Calculated properties

Q: What does r²SCAN give for Cs2TiTeS2 in C2/m, no. 12?
A: The calculated lowest direct bandgap is 1.18 eV.

Task: estimate the r²SCAN+rVV10 result for Ca4PdO5 in I4/m.
Answer: calculated lowest direct bandgap 1.39 eV

Task: estimate the HSE result for KC3ON4H in C2/c, no. 15.
Answer: calculated lowest direct bandgap 3.89 eV

Task: estimate the HSE result for LiSi6N4 in Cc.
Answer: calculated lowest direct bandgap 2.42 eV

Q: What does HSE give for ScVO4 in C2/m?
A: The calculated lowest direct bandgap is 4.41 eV.
As measured, ScVO4 (I41/amd) has an optical gap of 3.49 eV (77 K, lowest band of the luminescence excitation spectrum).

Task: estimate the HSE result for MgZn3Te4 in P-43m, no. 215.
Answer: calculated lowest direct bandgap 2.37 eV
In the lab, MgZn3Te4 (alloy, F-43m) shows a band gap of 2.4 eV (UV-vis-NIR transmittance).

Task: estimate the HSE result for Zn2Ge3As2Te in P-4m2, no. 115.
Answer: calculated lowest direct bandgap 0.23 eV

Task: estimate the HSE result for TlAl3(BO3)4 in C2/c, no. 15.
Answer: calculated lowest direct bandgap 3.77 eV

Q: What does HSE give for Ge3As2P in C2/m, no. 12?
A: The calculated lowest direct bandgap is 1.09 eV and the calculated band gap including spin-orbit coupling is 0.98 eV.

Q: What does HSE give for MgPt2O4(OH)2 in P63/m, no. 176?
A: The calculated lowest direct bandgap is 3.60 eV.

Q: What does HSE give for RuBr2 in P-3m1?
A: The calculated lowest direct bandgap is 2.48 eV and the calculated band gap including spin-orbit coupling is 2.42 eV.

Q: What does HSE give for InO(NO3) in P-1, no. 2?
A: The calculated lowest direct bandgap is 4.10 eV and the calculated band gap including spin-orbit coupling is 3.83 eV.

Task: estimate the HSE result for Sr3As8Te3 in P21/m.
Answer: calculated lowest direct bandgap 1.11 eV and calculated band gap including spin-orbit coupling 0.92 eV

Q: What does SCAN give for YAG (Y3Al5O12)?
A: The calculated lowest direct bandgap is 5.08 eV.
As measured, it has an optical gap of 6.4 eV (garnet, single crystal).

Q: What does HSE06+D3 give for Rb2S in P63/mmc?
A: The calculated lowest direct bandgap is 3.05 eV, the calculated band gap including spin-orbit coupling is 3.00 eV, the calculated density is 3.12 g/cc and the E_hull (compound itself excluded from the hull) is 205 meV atom⁻¹.
In experiments on Rb2S (Fm-3m), the density is 2.912 g/cm³ (given as specific gravity).

Task: estimate the HSE result for La9Ni5O19 in Fmm2.
Answer: calculated lowest direct bandgap 2.54 eV, calculated density 6.56 g/cc and E_hull (compound itself excluded from the hull) 70 meV atom⁻¹

Task: estimate the HSE result for Bi2NiO4 in P4/ncc, no. 130.
Answer: calculated lowest direct bandgap 2.82 eV, calculated density 8.72 g/cc and E_hull (compound itself excluded from the hull) 50 meV atom⁻¹

Q: What does HSE give for SnH6C2P2O6 in P63, no. 173?
A: The calculated lowest direct bandgap is 6.66 eV.

Task: estimate the HSE result for LuGaO3 in P63cm, no. 185.
Answer: calculated lowest direct bandgap 4.64 eV

Q: What does HSE give for wurtzite CdO in P63mc, no. 186?
A: The calculated lowest direct bandgap is 1.11 eV.
In experiments on CdO (Fm-3m), the smallest direct gap is 2.35 eV (295 K).

Task: estimate the HSE result for Dy2Pd2O7 pyrochlore (remark: 4f levels left out).
Answer: calculated lowest direct bandgap 2.94 eV

Task: estimate the HSE result for Ba2CaB6O12 in R-3.
Answer: calculated lowest direct bandgap 7.17 eV and calculated band gap including spin-orbit coupling 6.83 eV
When it is measured, the optical gap is 6.97 eV (single crystal, UV transmission cutoff).

Q: What does HSE give for Ru2ZrGe in Fm-3m?
A: The calculated lowest direct bandgap is 0.71 eV and the calculated band gap including spin-orbit coupling is 0.61 eV.

Task: estimate the r²SCAN+rVV10 result for CsAgHfSe3 in Cmcm, no. 63.
Answer: calculated lowest direct bandgap 0.76 eV

Task: estimate the r²SCAN+rVV10 result for Cd2P2Se6 in R-3, no. 148.
Answer: calculated lowest direct bandgap 1.92 eV

Q: What does HSE give for Sr3PoO6 in P21/c?
A: The calculated lowest direct bandgap is 3.75 eV.

Q: What does HSE give for alpha-ThSiO4?
A: The calculated lowest direct bandgap is 7.00 eV.

Task: estimate the HSE result for Ge2TeSe3 in C2, no. 5.
Answer: calculated lowest direct bandgap 2.20 eV and calculated band gap including spin-orbit coupling 1.65 eV

Q: What does HSE give for La2W2O9 in P-1, no. 2?
A: The calculated lowest direct bandgap is 4.63 eV, the calculated density is 7.44 g/cc and the E_hull (compound itself excluded from the hull) is -5 meV atom⁻¹.

Task: estimate the HSE result for Na2Sr4(O2)5 in C2/m.
Answer: calculated lowest direct bandgap 3.41 eV and calculated band gap including spin-orbit coupling 3.30 eV

Q: What does HSE give for SrCa2Cd2As2Se2 in R-3m, no. 166?
A: The calculated lowest direct bandgap is 1.80 eV.

Task: estimate the HSE result for Ca2MgN2 in Cmc21, no. 36.
Answer: calculated lowest direct bandgap 2.54 eV